Calculated properties

CuNiSb (F$\bar{4}$3m, cubic) | MACE-MPA-0 (machine-learned potential) | bulk modulus B$_{0}$: 94 GPa
ordered Sc$_{0.8}$In$_{0.2}$N (Immm, orthorhombic) | PET-OMAD-S (machine-learned potential) | bulk modulus B$_{0}$: 197 GPa
KTlSe$_{3}$ (Cmc2$_{1}$, orthorhombic) | PET-OMAD-S (machine-learned potential) | bulk modulus B$_{0}$: 21 GPa
Li$_{3}$PSSe$_{3}$ (Cm, monoclinic) | PBEsol | bulk modulus B$_{0}$: 30 GPa
Ga$_{3}$AlN$_{3}$P (P3m1, trigonal) | MACE-MPA-0 (machine-learned potential) | bulk modulus B$_{0}$: 117 GPa
Ti$_{3}$Mo$_{2}$Zn (Cmmm, orthorhombic) | MACE-MPA-0 (machine-learned potential) | bulk modulus B$_{0}$: 128 GPa
CaMgAgLa (F$\bar{4}$3m, cubic) | r2SCAN | bulk modulus B$_{0}$: 38 GPa
Ag$_{2}$MgHgF$_{6}$ (R$\bar{3}$, rhombohedral) | PET-MAD-S 1.6 (machine-learned potential) | bulk modulus B$_{0}$: 70 GPa
Ni7Al (I4/mmm) | PBEsol | bulk modulus B$_{0}$: 217 GPa
InGa$_{3}$N$_{2}$As$_{2}$ (R3m, rhombohedral) | PBEsol | bulk modulus B$_{0}$: 85 GPa
Ti$_{5}$WCu$_{2}$ (I4/mmm, tetragonal) | PBEsol | bulk modulus B$_{0}$: 147 GPa
RbK₂P (Fm3̄m, cubic) | AFQMC | bulk modulus B$_{0}$: 23 GPa
La$_{2}$AuAl$_{7}$ (P4mm, tetragonal) | PET-OMAD-S (machine-learned potential) | bulk modulus B$_{0}$: 75 GPa
LiLaAg$_{2}$ (R$\bar{3}$m, rhombohedral) | HSE06 | bulk modulus B$_{0}$: 46 GPa
TaNb3Ni2 (Fmm2) | PBEsol | bulk modulus B$_{0}$: 215 GPa
ZrPt$_{2}$Cu (I4/mmm, tetragonal) | PBEsol | bulk modulus B$_{0}$: 215 GPa
geikielite (MgTiO3) (R-3) | PBEsol | bulk modulus B$_{0}$: 173 GPa [measured: bulk modulus 161 GPa (single crystal, high-pressure single-crystal X-ray diffraction)]
NbAu5 (Cmmm) | PBEsol | bulk modulus B$_{0}$: 179 GPa
Au$_{2}$AgIn (I$\bar{4}$m2, tetragonal) | PBEsol | bulk modulus B$_{0}$: 128 GPa
MgZr3As (Pm-3m) | HSE06 | bulk modulus B$_{0}$: 94 GPa
Lu$_{4}$S (R$\bar{3}$m, rhombohedral) | MACE-MPA-0 (machine-learned potential) | bulk modulus B$_{0}$: 57 GPa
W$_{4}$Rh (I4/mmm, tetragonal) | PBEsol | bulk modulus B$_{0}$: 304 GPa
InAl$_{3}$AsSb$_{3}$ (R3m, rhombohedral) | SevenNet-0 (machine-learned potential) | bulk modulus B$_{0}$: 48 GPa
Ca$_{6}$SnO$_{8}$ (Fm$\bar{3}$m, cubic) | PBEsol | bulk modulus B$_{0}$: 106 GPa
TaVCN (P$\bar{3}$m1, trigonal) | PBEsol | bulk modulus B$_{0}$: 316 GPa
HfNb3S6 (R-3) | MACE-MPA-0 (machine-learned potential) | bulk modulus B$_{0}$: 48 GPa
TiSiC$_{2}$ (P$\bar{4}$m2, tetragonal) | BEEF-vdW | bulk modulus B$_{0}$: 177 GPa
PdNiIn2 (Fm-3m) | PBEsol | bulk modulus B$_{0}$: 138 GPa
YTiNO$_{2}$ (I2$_{1}$2$_{1}$2$_{1}$, orthorhombic) | PBEsol | bulk modulus B$_{0}$: 202 GPa
RuNi$_{4}$Al$_{5}$ (P4/mmm, tetragonal) | MACE-MPA-0 (machine-learned potential) | bulk modulus B$_{0}$: 173 GPa
Ir2Al2Ge (P-3m1) | MACE-MPA-0 (machine-learned potential) | bulk modulus B$_{0}$: 185 GPa
VMoSiGe$_{3}$ (Cm, monoclinic) | PET-OMat-S (machine-learned potential) | bulk modulus B$_{0}$: 151 GPa